Calculated properties

InAl2P2As (I-4m2)
functional: PET-OMat-S (machine-learned potential)
volume: 23.5 Å³ per atom

bismuth iron aluminum oxide Bi₂FeAlO₆ (R3)
functional: PBEsol
remark: not the ground state
energy of formation: -1.67 eV per atom

cadmium telluride
functional: PBE
shear modulus (Hill average): 13.35 GPa
Young's modulus (Hill average): 35.56 GPa
elastic constant C11: 46.32 GPa
elastic constant C12: 29.91 GPa
elastic constant C44: 18.48 GPa
expt.: shear modulus = 14.2 GPa, Young's modulus = 37 GPa (zincblende), C11 = 53.5 GPa (300 K), C12 = 38.4 GPa (zincblende), C44 = 19.6 GPa (zinc blende)

wurtzite copper(I) chloride (P6₃mc), +1.6% axial strain in the [11̄00] direction
functional: PET-OMAD-S+D3(BJ) (machine-learned potential)
energy relative to the unstrained cell: 0.193 meV/atom
uniaxial stress, positive in tension: 0.235 GPa

KLaSn2O6 (P4/mmm), +0.5% biaxial strain in the (001) plane
functional: MACE-MPA-0 (machine-learned potential)
energy relative to the unstrained cell: 0.602 meV/atom
mean in-plane stress, positive in tension: 1.389 GPa

HfSi₂O₆ (C222)
functional: PBE
volume: 17.2 Å³ per atom

Sr2HfNbO6 (P4/mmm)
functional: SevenNet-0 (machine-learned potential)
shear modulus (Hill average): 71.96 GPa
Young's modulus (Hill average): 187.9 GPa
elastic constant C11: 303.5 GPa
elastic constant C12: 85.73 GPa
elastic constant C13: 91.12 GPa
elastic constant C33: 305.0 GPa

ordered Hf₀.₂₅Zr₀.₂₅Ti₀.₅Se₂ (C222)
functional: PBE0
theoretical smallest direct gap: 0.743 eV

ruthenium nickel silicide RuNiSi₄ (R3̄m)
functional: LDA
remark: doubtful: it includes the strain energy of another functional's geometry
energy of formation: -0.39 eV per atom

L12 NbCo₃ (Pm3̄m)
functional: CHGNet 0.3.0 (machine-learned potential)
shear modulus (Hill average): 61.34 GPa
Young's modulus (Hill average): 167.8 GPa
elastic constant C11: 255.1 GPa
elastic constant C12: 189.4 GPa
elastic constant C44: 93.11 GPa
Poisson's ratio (Hill average): 0.368

tungsten ditelluride, 2D slab, +3% uniaxial strain along the shortest lattice vector, other dimensions fixed
functional: HSE06@PBE
theoretical band gap: 1.44 eV

mercury chromium oxide Hg₂CrO₃ (C2/c)
functional: PBE+U
lattice constant a: 15.45 Å
lattice constant b: 9.237 Å
lattice constant c: 5.109 Å
β of the conventional cell: 101.8 °

Ga5P3As2 (Imm2), on the lattice of In5P3As2
functional: PBEsol
mean distance to the nearest neighbour: 2.548 Å
mean distance from the Ga site to its 4 nearest neighbours: 2.581 Å

intermetallic CrFeCuIn (P4mm)
functional: PBEsol
remark: not the ground state
volume: 14.0 Å³ per atom

ordered Ge₀.₆₂₅Si₀.₃₇₅ (P3m1)
functional: GW (G0W0@PBE)
theoretical smallest direct gap: 0.870 eV

ordered ZnS₀.₅Se₀.₅ (P4̄m2), (001)-plane biaxial strain: +0.75%
functional: PET-OMat-S (machine-learned potential)
energy relative to the unstrained cell: 0.632 meV/atom
mean in-plane stress, positive in tension: 0.619 GPa

ordered In₀.₇₅Ga₀.₂₅P (Pmm2), (001)-plane biaxial strain: +1.5%
functional: HSE06@PBE
theoretical band gap: 1.40 eV
expt.: In0.75Ga0.25P (P63mc): band gap = 1.6 eV (nanostructure, 10 K, photoluminescence assigned to band-to-band emission)

Co2Pd (P-3m1), +1.5% biaxial strain in the (0001) plane, other dimensions held
functional: PBE
net moment: 1.27 μB per atom

ScTaPd2Pb2 (R3m)
functional: PBE
remark: doubtful
hole mass (harmonic mean over directions): 0.881 m_e

tin lead oxide SnPbO₃ (Amm2), biaxially strained by -3.6% in the (001) plane, cell otherwise fixed
functional: AM05
mean electron mass: 0.27 electron masses

germanium dioxide (P6₃/mmc)
functional: LAK
theoretical band gap: 3.96 eV
expt.: GeO2 (rutile, P42/mnm): band gap = 4.68 eV (10 K, optical absorption)

AuSbSSe (Amm2), under an applied pressure of 1 GPa
functional: PBEsol
lattice constant a: 3.801 Å
lattice constant b: 3.775 Å
lattice constant c: 11.67 Å
density: 8.520 g/cm³
mean distance to the nearest neighbour: 2.629 Å
shortest distance from Au to its first shell of neighbours: 2.495 Å

ordered TiTa₀.₅Nb₀.₅B₄ (Pmmm), biaxially strained by +3% in the (100) plane, cell otherwise fixed
functional: PBEsol
mean distance to the nearest neighbour: 1.998 Å
shortest distance from Nb to its first shell of neighbours: 2.465 Å
longest distance from Nb to its first shell of neighbours: 2.496 Å

TlInI2 (P4/mmm)
functional: PBEsol
lowest optical phonon at the zone centre (negative if imaginary): 17.68 cm⁻¹